Crystal	Symmetry	System	Method	Remark	Calculated band gap E_g [eV]	experiment
AuCu3-type LaPd3	-	(111) facet, d_slab = 7.2 Å	GGA-PBE	-	0.00	bulk LaPd3 (Pm-3m): band gap 0 eV (a metal, no gap)
titanium(IV) oxide (TiO2)	Pnma	-	GGA-PBE	-	2.97	TiO2 (phase not stated): band gap 3.0 eV (298 K)
ordered Cd0.5Hg0.5S	R3m	(11-20) facet, d_slab = 4.1 Å	HSE06@PBE	-	2.49	-
AsPS3	P21/c	-	r²SCAN+D4	-	1.87	-
TaW3CN3	P4mm	-	revTPSS	-	0.00	-
ordered Mg0.5Zn0.5Se	R3m	(11-20) facet, d_slab = 4.1 Å	GGA-PBEsol	-	2.73	-
AlSb	-	(110) film, about 13 Å thick	GGA-PBE	-	0.63	-
MnNi2Cl6	C2/m	-	vdW-DF-cx	-	0.50	-
ordered WS1.2Se0.8	Cm	two-dimensional structure, number of layers: 1	r²SCAN	-	1.94	-
Sn2PbSi	R3m	-	PBE+SOC	-	0.00	-
potassium yttrium tetrafluoride (KYF4)	R-3m	(11-20) facet, d_slab = 6.0 Å	PBE0	-	8.94	-
LaZnPt4	Cmmm	-	GGA-PBE	-	0.00	-
SnSiO4	I41/a	-	GGA-PBE	-	1.74	-
PtPdSi	C2/m	(100) facet, d_slab = 6.5 Å	optB88-vdW	-	0.00	-
ordered ZnS0.2Se0.4Te0.4	R3m	-	GGA-PBEsol	-	0.35	-
ZrSnS4	P2/m	sheet, 2 layers	rev-vdW-DF2	doubtful: the gap is so narrow that the bands may be crossed or inverted	0.13	-
4H-carborundum	-	(10-10) facet, H-terminated 8.0 Å slab	PBE0@PBE	-	4.43	bulk SiC (4H, P63mc): band gap 3.26 eV (300 K)
Ga2TeSe	P3m1	sheet, 1 layer	HSE06@PBE	-	1.92	GaTe0.5Se0.5 (alloy, monoclinic, C2/m): band gap 1.8 eV (nanostructure, photoluminescence)
ordered SnSe1.25S0.75	Cm	-	SCAN	-	0.87	-
Ti3GeO8	P3m1	-	HSE06	-	5.11	-
spinel CdIn2O4	Fd-3m	-	LDA	-	1.02	-
Li3Ga2AlS5O	Cm	-	PBE0@PBE	-	3.27	-
ordered InP0.4As0.4Sb0.2	I-4m2	(100) facet, d_slab = 6.4 Å	GGA-PBE	doubtful: the gap is so narrow that the bands may be crossed or inverted	0.11	-
NaNCO	R3m	(11-20) facet, d_slab = 3.5 Å	HSE06@PBE	-	6.23	-